DFT (LDA) gives cubic MoHfSi [No. 216] an electronic density of states near the Fermi level (within about 0.2 eV) of 0.794 states/eV per atom and a Fermi-surface average of v_F of 2.475 10⁵ m/s.

DFT-PBEsol predicts that Ca3CTe [Pm-3m] (-2.25% uniaxial strain along [001]) has an elastic strain energy of 3.965 meV/atom and a uniaxial stress (+ tensile, − compressive) of -2.480 GPa.

r2SCAN+rVV10 predicts that monoclinic Mg3GeO4 [No. 8] has an avg. NN distance at the Mg site (4 neighbors) of 2.077 Å.

DFT-PBEsol gives cubic Se [No. 221] a cell volume per atom of 21.6 Å3/atom. As measured, Se (P21/c) has a volume of 30.28 Å³/atom (diffraction).

DFT-PBE gives tetragonal PbSr2O4 [No. 139] (at 4 GPa) a Voigt–Reuss–Hill shear modulus of 53.15 GPa, a Young's modulus (Voigt–Reuss–Hill average) of 137.7 GPa, a C11 of 199.7 GPa, a C12 of 43.44 GPa and a C13 of 76.65 GPa.

DFT-r2SCAN predicts that a 2D form of ZrTe5 (+2.4% biaxial strain in its plane) has an elastic strain energy of 10.82 meV/atom and an avg. in-plane σ_2D (tension > 0) of 1.488 N/m.

PBEsol+D3 gives tetragonal BaKI3 [No. 127] a computed energy gap of 3.26 eV.

PBEsol+D3(BJ) predicts that Cu6GaSn [Pmm2] (remark: doubtful: it includes the strain energy of another functional's geometry) has a heat of formation of -0.09 eV atom⁻¹.

DFT-HSE06 gives rhombohedral Sn5S2Se3 [No. 166] (-3% uniaxial strain along [100]) a computed energy gap of 0.00 eV.

PBE0@PBE gives perovskite BaZrS3 [Pnma] (-1.5% biaxial strain in the (010) plane) a computed E_g^dir of 2.591 eV. Experiment gives unstrained BaZrS3 (perovskite, Pnma) a band gap of 1.73 eV (direct, UV-Vis and photoluminescence).

DFT-r2SCAN gives hexagonal RhHfGe [No. 189] (+1.5% biaxial strain in the (0001) plane) a strain component in the direction normal to (0001) of -1.807 %.

DFT-PBEsol predicts that trigonal ScGe2SbSe5 [No. 156] has a computed E_g^dir of 0.634 eV.